{"formula": "PbTiO3 (lead titanium oxide)", "sg": "P21/m", "case": "+3% biaxial strain parallel to (100)", "experimental value": "unstrained PbTiO3 (P4mm): volume = 12.67 Å³/atom (158 K, diffraction)", "xc": "r2SCAN meta-GGA", "volume [Å³ per atom]": 15.8}
{"formula": "BaBiFSr", "sg": "P4/nmm", "case": "at the lattice parameters of BaCaBiF", "xc": "r2SCAN meta-GGA", "lowest optical phonon at the zone centre (negative if imaginary) [cm⁻¹]": 44.48}
{"formula": "ordered Ba0.5Ca0.5ZnSi", "sg": "P-3m1", "xc": "HSE06 hybrid DFT", "lowest optical phonon at the zone centre (negative if imaginary) [cm⁻¹]": 84.30}
{"formula": "CdMg4Rh", "sg": "P4/mmm", "xc": "HSE06 hybrid DFT", "formation energy [eV per atom]": -0.30}
{"formula": "ordered Mg0.4Zn0.6S0.8Te0.2", "sg": "R3m", "case": "-0.75% biaxial strain parallel to (0001)", "xc": "GW (G₀W₀@r2SCAN)", "calculated smallest direct gap [eV]": 1.655}
{"formula": "Al2Mg5Ti", "sg": "C222", "xc": "DFT-LDA", "remark": "doubtful", "volume [Å³ per atom]": 19.2}
{"formula": "HfZrO4", "sg": "I41/a", "xc": "MS0", "formation energy [eV per atom]": -3.70}
{"formula": "SrSnO3 (strontium tin oxide)", "sg": "Pm-3m", "case": "at 10 GPa", "experimental value": "SrSnO3 (Pnma) at ambient pressure: volume = 13.13 Å³/atom (diffraction)", "xc": "HSE06 hybrid DFT", "volume [Å³ per atom]": 12.7}
{"formula": "O2Ru2S4Sr", "sg": "C2", "case": "+2% biaxial strain parallel to (001)", "xc": "PBEsol+DMFT", "largest lasting moment of a d shell in the paramagnet [μB]": 0.231, "largest instantaneous moment of a d shell [μB]": 1.659, "mass enhancement of the quasiparticles": 1.187}
{"formula": "MgO4Pb3", "sg": "P-43m", "xc": "MACE-MPA-0 (machine-learned potential)", "volume [Å³ per atom]": 19.6}
{"formula": "Al4SSb4Zn", "sg": "R3m", "case": "applied [0001]–[1-100] shear of +3.38%", "xc": "PET-OMat-S (machine-learned potential)", "remark": "without LO-TO splitting", "highest zone-center phonon [cm⁻¹]": 421}
{"formula": "SrO2 (strontium dioxide)", "sg": "Immm", "case": "uniaxial strain ε = +2% along [100]", "experimental value": "unstrained SrO2 (I4/mmm): density = 4.78 g/cm³", "xc": "HSE06 hybrid DFT", "lattice constant a [Å]": 4.293, "lattice constant b [Å]": 4.403, "lattice constant c [Å]": 4.890, "density [g/cm³]": 4.298, "mean distance to the nearest neighbour [Å]": 1.840, "shortest distance from O to its first shell of neighbours [Å]": 1.483}
{"formula": "L12 Rh3V", "case": "uniaxial strain ε = +2.4% along [001]", "xc": "DFT (PBEsol)", "calculated band gap [eV]": 0.00}
{"formula": "TaAl", "sg": "P21/m", "xc": "SCAN+rVV10", "volume [Å³ per atom]": 16.3}
{"formula": "ordered Mg0.2Zn0.8S0.6Te0.4", "sg": "Imm2", "xc": "r2SCAN meta-GGA", "lowest optical phonon at the zone centre (negative if imaginary) [cm⁻¹]": 42.22}
{"formula": "Ir3Li3Si2SnTi3", "sg": "Imm2", "case": "+1.5% biaxial strain parallel to (100)", "xc": "HSE06 hybrid DFT", "longest distance from Si to its first shell of neighbours [Å]": 2.652, "strain normal to the (100) plane [%]": -0.905}